1. CsCl-type HfRh: DFT-r2SCAN energy of formation -0.9 eV per atom [expt.: formation enthalpy -191.6 kJ/mol (experimental value quoted from Topor and Kleppa)]
2. InLa₂Zn (space group Pmm2): DFT-r2SCAN energy of formation -0.5 eV per atom
3. Ag₂Cl₉HgRb₃ (space group P-3m1): r²SCAN+rVV10 energy of formation -1.4 eV per atom
4. Ca3In2Cl8 (space group C2/m): r²SCAN+rVV10 energy of formation -2.2 eV per atom